Calculated properties

formula & symmetry & system & method & remark & result & experiment \\
\hline
LaMoO3 & Pnma & temperature: 300 & Boltzmann equation in r²SCAN+U & without scattering by spins & mean lattice thermal conductivity at 300 K by the Boltzmann equation in r2SCAN+U 5.23 W/(m K); lattice thermal conductivity in its worst direction at 300 K by the Boltzmann equation in r2SCAN+U 5.01 W/(m K); ratio of the best direction's lattice thermal conductivity to the worst's at 300 K by the Boltzmann equation in r2SCAN+U 1.08 & - \\
MoBa3N3 & P63/m & - & r2SCAN & - & density 5.31 g/cm³; energy above competing phases 20 meV/atom; cohesive energy 4.64 eV/atom; states at Fermi level 0.13 per eV per atom & - \\
AgPdY & Pnma & - & r²SCAN+rVV10 & - & volume 20.2 Å³/atom & - \\
CrMn2Pb2O9 & P-1 & (012) facet & r²SCAN+U & - & surface energy 0.64 J/m2 & - \\
Bi5S7 & C2/m & (101) facet & r²SCAN+rVV10 & - & surface energy 0.40 J/m2 & - \\
AlPtPr & P-62m & - & PBEsol with the coupling to phonons & - & Sommerfeld coefficient γ 6.69 mJ/(mol K²) & - \\
CrGeO4 & I41md & - & r²SCAN+U & - & shear modulus 137 GPa; Young's modulus 348 GPa & - \\
Zn11Sc3 & Immm & - & r2SCAN & - & magnetic moment 0.00 μB/atom & - \\
Cd2AgBO4 & I-42m & - & a photodiode's simulation (drift-diffusion, with HSE06's gap and AMSET on r²SCAN's bands) & - & photodiode bandwidth 3.89 GHz; bandwidth-efficiency product 3.89 GHz; saturation current density 203.2 A/cm²; quantum efficiency at 355 nm 100 % & - \\
TaAgCs2Te4 & Fddd & - & r²SCAN+rVV10 & - & density 5.50 g/cm³; energy above competing phases -16 meV/atom; cohesive energy 3.68 eV/atom & - \\
Rb2Au3Sb4 & C2/m & - & r2SCAN & - & density 6.78 g/cm³; energy above competing phases 170 meV/atom; cohesive energy 2.64 eV/atom; states at Fermi level 0.26 per eV per atom & - \\
BeSiAsP & I212121 & (103) facet & r2SCAN & - & surface energy 1.20 J/m2 & - \\
Al2InPd5 & I4/mmm & - & PBEsol & - & shear modulus 52 GPa; Young's modulus 142 GPa & - \\
WAs14O24 & P1 & (001) facet & r2SCAN & - & surface energy 0.07 J/m2 & - \\
In2CdGeAs4 & I-42m & - & r²SCAN+rVV10 & - & lattice thermal conductivity in its best direction at 300 K by the Boltzmann equation in r2SCAN 10.00 W/(m K) & - \\
takedaite (calcium orthoborate) & - & - & r²SCANh & - & volume 11.4 Å³/atom & volume = 11.59 Å³/atom (diffraction) \\